Task: estimate the DFT-LDA result for perovskite rubidium manganese fluoride (remark: of the electrons alone, at long wavelengths).
Answer: index of refraction 1.74 and Δn 0.000
Experimentally, RbMnF3 (Pm-3m) has a refractive index of 1.483 (powder, at 589 nm, grain immersion).

Task: estimate the HSE06+D3 result for alpha-sodium aluminum fluoride (remark: of the electrons alone, at long wavelengths).
Answer: index of refraction 1.35 and Δn 0.00145
In experiments on it, the refractive index is 1.35 (at 5000 nm) and the size of the birefringence is 0.001 (cryolite, monoclinic, at 589 nm, maximum birefringence).

Task: estimate the revPBE+D3 result for Ti$_5$Sr$_2$Ba$_3$O$_{15}$ [C2/m] (remark: of the electrons alone, at long wavelengths).
Answer: index of refraction 2.54 and Δn 0.00312
When Ba0.6Sr0.4TiO3 (alloy, Pm-3m) is measured, the refractive index is 2.2 (film, at 790 nm).

Q: What does r2SCAN+U with independent particles and r2SCAN+U's gap, at long wavelengths give for NiO [Fm-3m] (on the r2SCAN+U structure)?
A: The index of refraction is 2.31 and the Δn is 0.00180.
Experimentally, NiO (Fm-3m) has a refractive index of 2.37 (at 671 nm) and a size of the birefringence of 0.003 (at 590 nm, thin layer, single antiferromagnetic domain below Néel temperature, optic axis [111], approximate).

Q: What does PBEsol+U give for perovskite potassium cobalt fluoride [Pm$\bar{3}$m] (geometry optimized at the r²SCAN+rVV10 level) (remark: on the structure from r²SCAN+rVV10, of the electrons alone, at long wavelengths)?
A: The index of refraction is 1.60 and the Δn is 0.000.
When KCoF3 (Pm-3m) is measured, the refractive index is 1.475 (at 589 nm).

Q: What does revPBE+D3 give for gallium nitride (GaN) (remark: of the electrons alone, at long wavelengths)?
A: The index of refraction is 2.42 and the Δn is 0.0387.
Experimentally, GaN (P63mc) has a refractive index of 2.3 (wurtzite, 300 K).

Q: What does PBEsol+U give for CdCl2-type cobalt(II) chloride [R$\bar{3}$m] (remark: of the electrons alone, at long wavelengths, on the crystal relaxed again in that, with a U of 3.32 eV on Co; relaxed again to a c axis 7% longer than its ground state's)?
A: The index of refraction is 1.90 and the Δn is 0.329.
In experiments on CoCl2 (R-3m), the refractive index is 1.51 (at 630 nm).

Q: What does DFT (PBEsol) give for BiSbTeSe$_2$ [R3m] (remark: of the electrons alone, at long wavelengths)?
A: The index of refraction is 5.59 and the Δn is 0.984.

Task: estimate the HSE06 hybrid DFT result for double perovskite TaYbBa$_2$O$_6$ (remark: of the electrons alone, at long wavelengths).
Answer: index of refraction 2.03 and Δn 0.000

Task: estimate the r2SCAN meta-GGA result for ZnTe [F-43m] (on the r2SCAN+D4 structure) (remark: of the electrons alone, at long wavelengths).
Answer: index of refraction 2.80 and Δn 0.000
In experiments on it, the refractive index is 3.06 (cubic, point group -43m, single crystal, at 589 nm).

Task: estimate the DFT-LDA result for alpha-potassium nitrate (remark: of the electrons alone, at long wavelengths).
Answer: index of refraction 1.51 and Δn 0.183
As measured, KNO3 (Pnma) has a refractive index of 1.335 (at 589 nm, lower of two listed indices) and a size of the birefringence of 0.17 (orthorhombic nitre, at 589 nm).

Task: estimate the DFT-LDA result for BiTaO4 [Pnna] (remark: of the electrons alone, at long wavelengths).
Answer: index of refraction 2.46 and Δn 0.103

Q: What does B3LYP give for cadmium telluride (CdTe) (remark: of the electrons alone, at long wavelengths)?
A: The index of refraction is 2.73 and the Δn is 0.000.
Experimentally, it has a refractive index of 2.69 (at 5000 nm).

Q: What does PBE+D3 give for chalcopyrite CuGaS2 [I-42d] (remark: of the electrons alone, at long wavelengths)?
A: The index of refraction is 2.93 and the Δn is 0.000356.
Measurements on it find a refractive index of 2.67 (chalcopyrite) and a size of the birefringence of 0.0057 (ne < no).

Q: What does r2SCAN meta-GGA give for indium(III) telluride (In$_2$Te$_3$) [Imm2] (geometry optimized at the r²SCAN+rVV10 level) (remark: of the electrons alone, at long wavelengths)?
A: The index of refraction is 3.03 and the Δn is 0.0114.

Task: estimate the PBE0 result for thortveitite-type manganese(II) pyrophosphate [C2/m] (remark: of the electrons alone, at long wavelengths).
Answer: index of refraction 1.70 and Δn 0.0238
When it is measured, the refractive index is 1.695 (at 589 nm).